Simulation summary

When CuSe (P63/mmc) is measured, the volume is 19.31 Å³/atom (diffraction).
Q: What does r2SCAN meta-GGA give for CuSe (R-3m)?
A: The mean atomic volume is 20.5 Å³/atom.

Q: What does r2SCAN meta-GGA give for Al2FeTe4 (I-4, no. 82)?
A: The D_calc is 4.70 g/cm3, the energy relative to competing phases is 39 meV/atom and the cohesive energy is 3.39 eV/atom.

Experimentally, Ti2ThO6 (C2/m) has a volume of 12.86 Å³/atom (diffraction).
Task: estimate the r2SCAN+rVV10 result for brannerite-type Ti2ThO6.
Answer: mean atomic volume 12.8 Å³/atom

In experiments on PbGeO3 (phase not stated), the density is 6.54 g/cm³ (single crystal).
Q: What does r2SCAN+rVV10 give for PbGeO3 (R-3, no. 148)?
A: The D_calc is 7.24 g/cm3, the energy relative to competing phases is -18 meV/atom and the cohesive energy is 4.80 eV/atom.